optB88-vdW gives NaSmP2S6 (space group P21/c) a cell parameter a of 11.628 Å, a length of lattice vector b of 7.332 Å, a unit-cell parameter c of 11.088 Å and a lattice parameter β of 111.44 deg.

revPBE+D3 predicts that ZrSi2 (zirconium disilicide) (space group No. 63) has a cell parameter a of 3.645 Å, a length of lattice vector b of 14.359 Å and a unit-cell parameter c of 3.626 Å. Experiment gives ZrSi2 (Cmcm) a = 3.72, b = 14.76, c = 3.67 Å (diffraction, on the paper's own axes).

OFR2 gives Ag (silver) a cell parameter a of 4.066 Å. When it is measured, a = 4.086 Å (fcc, 298 K).

BEEF-vdW predicts that Pb (space group Fm-3m) has a cell parameter a of 5.105 Å. In experiments on it, a = 4.95 Å (cF4, 298 K).

PBE predicts that PbB4O7 (lead tetraborate) (space group No. 31) has a cell parameter a of 10.965 Å, a length of lattice vector b of 4.502 Å and a unit-cell parameter c of 4.292 Å. As measured, PbB4O7 (Pmn21) has a = 10.86, b = 4.463, c = 4.251 Å (293 K, diffraction, on the paper's own axes).

rVV10 predicts that AsI3 (arsenic triiodide) (space group No. 148) (remark: it relaxed far from the starting structure) has a cell parameter a of 7.221 Å and a unit-cell parameter c of 20.156 Å. Experimentally, it has a = 7.208, c = 21.436 Å (diffraction).

rVV10 predicts that InSb (indium antimonide) has a cell parameter a of 6.659 Å. Experiment gives InSb (F-43m) a = 6.479 Å (298 K).

vdW-DF2 gives LaCuOS (lanthanum copper oxysulfide) (space group No. 129) a cell parameter a of 4.107 Å and a unit-cell parameter c of 8.839 Å. When it is measured, a = 4, c = 8.53 Å.

PBEsol gives CeRh3 (space group No. 221) a cell parameter a of 3.999 Å. As measured, it has a = 4.023 Å (diffraction).

LDA predicts that hexagonal lithium iodate has a cell parameter a of 5.317 Å and a unit-cell parameter c of 4.899 Å. As measured, it has a = 5.481 Å.

MS2 gives half-Heusler MnIrSn a cell parameter a of 6.118 Å. In the lab, MnIrSn (F-43m) shows a = 6.182 Å (diffraction).

HSE06 gives stannite copper cadmium tin selenide a cell parameter a of 5.879 Å and a unit-cell parameter c of 11.499 Å. In the lab, it shows a = 5.826 Å (tetragonal).

OFR2 gives chalcopyrite-type zinc tin phosphide a cell parameter a of 5.626 Å and a unit-cell parameter c of 11.289 Å. Experiment gives it a = 5.65, c = 11.3 Å.

optB88-vdW predicts that rock salt cesium fluoride has a cell parameter a of 5.993 Å. Experimentally, it has a = 6.01 Å (cF8).

BEEF-vdW gives Bi12SiO20 (space group I23) a cell parameter a of 10.336 Å. Experimentally, it has a = 10.104 Å (sillenite, single crystal).

B3LYP predicts that Ba2InSbSe5 (space group Cmc21) has a cell parameter a of 4.373 Å, a length of lattice vector b of 19.699 Å and a unit-cell parameter c of 13.557 Å. When it is measured, a = 4.305, b = 18.968, c = 13.034 Å (153 K, X-ray diffraction, on the paper's own axes).

vdW-DF-cx predicts that pyrochlore neodymium zirconate has a cell parameter a of 10.667 Å. Measurements on it find a = 10.623 Å (pyrochlore, powder XRD).

SCAN gives Tl (space group P63/mmc) a cell parameter a of 3.519 Å and a unit-cell parameter c of 5.514 Å. Experiment gives it a = 3.457, c = 5.525 Å (293 K).

PBE+D3 predicts that ferruccite (NaBF4) (space group Cmcm) has a cell parameter a of 6.856 Å, a length of lattice vector b of 6.237 Å and a unit-cell parameter c of 6.863 Å. Experiment gives it a = 6.837, b = 6.262, c = 6.792 Å (diffraction, on the paper's own axes).

B3LYP predicts that tetragonal potassium azide has a cell parameter a of 6.211 Å and a unit-cell parameter c of 7.241 Å. As measured, it has a = 6.113 Å (diffraction).

r²SCAN gives Ca4Al6WO16 (space group I-43m) a cell parameter a of 9.362 Å. In the lab, Ca4Al6WO16 (I-43m) shows a = 9.29 Å (diffraction).

LDA predicts that monoclinic copper germanium sulfide (space group No. 9) has a cell parameter a of 6.320 Å, a length of lattice vector b of 11.007 Å, a unit-cell parameter c of 6.350 Å and a lattice parameter β of 109.25 deg. As measured, it has a = 6.439, b = 11.316, c = 6.416 Å (powder XRD, on the paper's own axes).

vdW-DF3-opt2 predicts that zinc blende mercury selenide (space group No. 216) has a cell parameter a of 6.199 Å. In experiments on it, a = 6.07 Å (zinc blende, 300 K).

r2SCAN+D3 predicts that jamesonite (Pb4FeSb6S14) (remark: D3 may have made this false) has a cell parameter a of 4.044 Å, a length of lattice vector b of 19.154 Å, a unit-cell parameter c of 15.604 Å and a lattice parameter β of 91.86 deg.